Simulation summary

compound, symmetry, case, method, remark, result, measured
Pd8In3Bi, P-6m2, -, MACE-MPA-0 (machine-learned potential), -, bulk modulus 115 GPa, -
scandium indium aluminum nitride (Sc4InAl2N7), R3m, -, PET-OMat-S (machine-learned potential), without LO-TO splitting, highest optical phonon frequency at Γ 670 1/cm, -
barium zirconium hafnium oxide (Ba2ZrHfO6), Fm-3m, at the lattice parameters of Ba2ZrTiO6, MACE-MPA-0 (machine-learned potential), -, Voigt–Reuss–Hill shear modulus 107.6 GPa; E_Hill 274.2 GPa; elastic stiffness c11 385.5 GPa; elastic stiffness c12 110.7 GPa; elastic stiffness c44 91.33 GPa; Poisson's ratio (Voigt–Reuss–Hill average) 0.274, -
GeSc2S2Te2, I-4m2, -, SevenNet-0 (machine-learned potential), -, E_f -0.9 eV atom⁻¹, -
Ti2CN, R-3m, -, PET-MAD-S 1.6 (machine-learned potential), -, volume 10 Å³/atom, -
SC16 GaAs, Pa-3, ε_biax = +3% in the (111) plane, GFN1-xTB (tight binding), -, energy difference ΔE with respect to the unstrained lattice 11.78 meV/atom; average of the two in-plane principal stresses (tension taken as positive) 2.703 GPa, -
SnGe, F222, -, GFN1-xTB (tight binding), -, volume 20 Å³/atom, -
Pb2Si3C3Sn2, P3m1, -, PET-MAD-S 1.6 (machine-learned potential), doubtful: it includes the strain energy of another functional's geometry, E_f 0.4 eV atom⁻¹, -
Ni3Fe, R-3m, +1% biaxial strain in the (11-20) plane, DFT-r2SCAN, -, net spin moment 1.2 μB per atom, unstrained Ni3Fe (Pm-3m): saturation moment per atom = 1.183 μB (magnetic induction)
LaAu2Si2, I4/mmm, -0.5% biaxial strain in the (001) plane, DFT-r2SCAN, -, εzz (z normal to the (001) plane) 0.463 %, -
Co-Ni-Cu compound Co3NiCu, R3m, under uniaxial strain of +0.8% in the [0001] direction, DFT-PBEsol, doubtful, mean strain normal to the load axis -0.175 %, -
α-AlH3, -, under uniaxial strain of -1% in the [0001] direction, DFT (LDA), -, lowest Γ-point phonon frequency excluding acoustic modes (imaginary reported as negative) 274.5 1/cm, -
InBGe, P63/mmc, -, PET-OMAD-S (machine-learned potential), -, lowest Γ-point phonon frequency excluding acoustic modes (imaginary reported as negative) -30.32 1/cm, -
rubidium tin oxide (Rb2SnO2), P212121, ε_biax = -1% in the (001) plane, DFT-PBE, -, unit-cell edge length a 5.837 Å; lattice parameter b 7.571 Å; cell length c 11.51 Å; crystallographic density Dx 4.199 g/cm^3; mean nearest-neighbour (NN) spacing 2.375 Å; min. Sn–1NN distance 2.028 Å, "Rb2SnO2 (P212121): a = 5.761, b = 7.493, c = 11.167 Å (diffraction, on the paper's own axes)"
Cs2HF, R-3m, under uniaxial strain of -1.2% in the [0001] direction, DFT-PBE, -, volume 31 Å³/atom, -
manganese niobium silicide (MnNbSi2), P21, -, DFT-PBE, -, density of electronic states g(E) within roughly 0.2 eV on either side of the Fermi level 0.646 states/eV per atom; spin polarisation near the Fermi level 3.49 %; highest spin moment of any atom 1.260 μB, -